When orthorhombic AlSiCN (Pca2_1, no. 29) is calculated with HSE06, the calculated band gap is 4.3 eV.

We ran r2SCAN on trigonal K2Mg2Si2O7 (P-31m, no. 162) and found that its calculated band gap is 6.1 eV.

We ran HSE06 on tetragonal Sr2GaTaO6 (I4/m, no. 87) and found that its calculated band gap is 5.7 eV.

We ran DD-RSH-CAM on Gd2S3-type Sc2O3 and found that its calculated band gap is 4.5 eV. Experimentally, Sc2O3 (Ia-3) has a band gap of 6.0 eV (approximate).

When zircon-type ZrSiO4 is calculated with an optimally tuned hybrid with spin-orbit coupling, the calculated band gap is 7.6 eV. Measurements on it find a band gap of 6.5 eV (body-centred tetragonal, approximate experimental value).

When trigonal InGe2SbTe5 (P3m1, no. 156) is calculated with r²SCAN+rVV10, the calculated band gap is 0.0 eV.

When Nd3GaTe2 (C2/m) is calculated with HSE06 (remark: 4f levels left out), the calculated band gap is 0.0 eV.

We ran r2SCAN on tetragonal Ti4WC5 (I4/m, no. 87) and found that its calculated band gap is 0.0 eV.

We ran r²SCAN+rVV10 on tetragonal K2MgGeTe4 (I-42m, no. 121) and found that its calculated band gap is 0.9 eV.

We ran PBEsol on orthorhombic Nd2Rh3Al9 (Cmcm, no. 63) (remark: 4f levels left out) and found that its calculated band gap is 0.0 eV.

When orthorhombic Hf2ZrO (Cmmm, no. 65) is calculated with r2SCAN, the calculated band gap is 0.0 eV.

We ran DD-RSH-CAM with spin-orbit coupling on double perovskite Sr2MgWO6 (I4/m, no. 87) and found that its calculated band gap is 5.7 eV. As measured, it has an optical gap of 3.6 eV (onset of absorption, approximate).

When Mg2ZnAs2 (P3m1) is calculated with r2SCAN, the calculated band gap is 1.0 eV.

We ran HSE06 on Hf2(CN2)N2 (P-3m1) and found that its calculated band gap is 3.5 eV.

When orthorhombic CuMg2InS4 (Pmn2_1, no. 31) is calculated with HSE06, the calculated band gap is 2.5 eV.

We ran HSE06 on triclinic Na2Mg3Mo4O16 (P1, no. 1) and found that its calculated band gap is 5.2 eV.

When BaBS3 (P21/c) is calculated with DD-RSH-CAM with spin-orbit coupling, the calculated band gap is 4.7 eV.

We ran HSE06 on orthorhombic Pb2MgO5 (Cmcm, no. 63) and found that its calculated band gap is 1.4 eV.

We ran HSE06 on monoclinic Mg3Hg2Se5 (C2, no. 5) and found that its calculated band gap is 2.0 eV.

We ran HSE06 with spin-orbit coupling on trigonal BaCa2Sb2 (P-3m1, no. 164) and found that its calculated band gap is 1.6 eV.

When tetragonal Cd2OTe (I-42d, no. 122) is calculated with HSE06, the calculated band gap is 0.5 eV.

We ran G0W0 with spin-orbit coupling on Cd2ZnTe3 (Cc) and found that its calculated band gap is 1.7 eV.

When orthorhombic Na2Ga2GeS6 (Fdd2, no. 43) is calculated with HSE06, the calculated band gap is 3.9 eV. Measurements on it find a band gap of 3.1 eV.

We ran DD-r²SCANH with spin-orbit coupling on monoclinic BaPd2S4 (P2_1/m, no. 11) and found that its calculated band gap is 1.7 eV.